Calculated properties

## La3 Ru1 Sb1 (No. 221)
DFT-PBEsol results
V/N: 30.7 Å^3/atom

## Cs1 I3 K2 (No. 164)
TM results
V/N: 46.9 Å^3/atom

## rock-salt aluminium nitride, (111)-plane biaxial strain: -0.5%
PET-OMAD-S+D3(BJ) (machine-learned potential) results
V/N: 8.0 Å^3/atom
experiment: unstrained AlN (P63mc): volume 10.43 Å³/atom (diffraction)

## Ag1 Ba2 Cu1 F2 Te2 (No. 115)
DFT-r2SCAN results
V/N: 24.1 Å^3/atom